First-principles data

When Rb2(PF6)F2 (C2/m) is calculated with r2SCAN, the volume per atom is 18.1 Å³ per atom.
When Y6Ge2TeS3 (C2/m) is calculated with r2SCAN, the volume per atom is 24.1 Å³ per atom.
We ran r2SCAN on SrLaCuRuO6 (Pc) and found that its volume per atom is 12.3 Å³ per atom.
When BaCaMg (Imma) is calculated with r2SCAN, the volume per atom is 43.0 Å³ per atom.
We ran r2SCAN on CaCd3O4 (Cmmm) and found that its volume per atom is 13.2 Å³ per atom.
When Li3Y2PaS6 (C2/m) is calculated with r2SCAN, the volume per atom is 20.5 Å³ per atom.
We ran r²SCAN+rVV10 on SrCa2I6 (C2/m) and found that its volume per atom is 42.1 Å³ per atom.
We ran r2SCAN on Ta2VRh (P4/mmm) and found that its volume per atom is 15.7 Å³ per atom.
When YNi2RuB (P4/mmm) is calculated with r2SCAN, the volume per atom is 13.2 Å³ per atom.
When Na2NiCoF6 (P21/c) is calculated with r²SCAN+U, the volume per atom is 11.5 Å³ per atom.
When dirubidium tetraborate (Rb2B4O7) (P-1) is calculated with r2SCAN, the volume per atom is 12.8 Å³ per atom. Measurements on it find a volume of 12.80 Å³/atom (diffraction).
We ran r2SCAN on ZrPd7As2 (I4/mmm) and found that its volume per atom is 16.5 Å³ per atom.